Task: estimate the HISS result for an isolated sheet of Ge2STe (Pmc21) (2 monolayers).
Answer: computed smallest direct gap 1.408 eV

Task: estimate the HSE06 hybrid DFT result for a (11-20)-oriented surface of Zn3MgTe4 (P3m1) (6.5 Å slab).
Answer: computed smallest direct gap 3.062 eV
Experiment gives bulk Zn3MgTe4 (alloy, F-43m) a band gap of 2.4 eV (UV-vis-NIR transmittance).

Q: What does WC give for a (100)-oriented surface of AlInSe2 (P-1) (9.9 Å slab)?
A: The computed smallest direct gap is 1.506 eV.

Q: What does HSE06 hybrid DFT give for a slab cut parallel to the (010) plane of Al2BAs3 (thickness ≈ 11 Å, indices referred to the ordered cell, P substituted for the outermost As)?
A: The computed smallest direct gap is 1.508 eV.

Q: What does HSE06 hybrid DFT give for a (010)-oriented surface of IrScO4 (P21/c) (7.6 Å slab) (remark: doubtful)?
A: The computed smallest direct gap is 0.508 eV.

Task: estimate the HSE12s result for Hf3S4SeTe (Cm).
Answer: computed smallest direct gap 0.856 eV

Task: estimate the GGA-PBEsol result for the (010) surface of NaMoO3F (P21/m) (7.4 Å film).
Answer: computed smallest direct gap 3.181 eV

Q: What does vdW-DF-cx give for the (110) surface of BaCaHgBi2 (Cmc21) (9.4 Å film)?
A: The computed smallest direct gap is 0.559 eV.